First-principles data

Task: estimate the vdW-DF-C09 result for monoclinic Zr2GeSiO8 [C2/m, No. 12].
Answer: calculated Eg^dir 1.103 eV

Task: estimate the PBE+U result for cubic Eu-La-Ir-Al compound Eu3La2Ir3Al2 [I213, No. 199].
Answer: atomic volume 25 Å3/atom

Q: What does DFT (PBE) give for rhombohedral Co-Zn compound Co3Zn2 [R-3m, No. 166] (ferromagnetic configuration)?
A: The enthalpy of formation is 0.0 eV atom⁻¹.

Task: estimate the DFT (r2SCAN) result for orthorhombic nickel silicide (NiSi) [Pmmn, No. 59] (uniaxial strain ε = -2.25% along [100]).
Answer: atomic volume 11 Å3/atom
When unstrained NiSi (Pnma) is measured, the volume is 12.09 Å³/atom (diffraction).